the (112̄0) EuGe2-type calcium disilicide surface (5.8 Å thin film) was studied in DFT-LDA, where its work function equals 4.2 eV. A (111)-cut slab of gold (~12 Å thick) was studied in DFT (r2SCAN), where its density of states within about 0.2 eV of the Fermi level equals 0.282 states/eV per atom. In₂Se₃TeZn (Cm, No. 8) was studied in PET-OMat-S (machine-learned potential), where its volume equals 30 Å³/atom. the (101̄0) cesium hexafluorozirconate surface (P3̄m1, No. 164) (5.4 Å thin film) was studied in DFT-LDA, where its electron affinity equals 0.8 eV. Fe₂PdPt (Pmmm, No. 47) was studied in SevenNet-l3i5 (machine-learned potential) (remark: without LO-TO splitting), where its highest zone-center phonon frequency equals 160 cm-1. The (001) surface of rock-salt AgCl (Fm-3m) (16.6 Å film) was studied in DFT (r2SCAN), where its ionization energy equals 5.7 eV. When AgCl (Fm-3m) is measured, the ionisation energy is 7.55 eV (UPS). An isolated sheet of rhombohedral germanium selenide (3 ML) was studied in rev-vdW-DF2 (remark: doubtful), where its electron affinity equals 5.3 eV. When GeSe (Pnma) is measured, the electron affinity is 4.27 eV (ionisation energy less the band gap). Within hybrid DFT (HSE06), the (11-20) surface of ScAlN2 (P3m1) (5.0 Å film) is found to have a calculated band gap of 2.8 eV.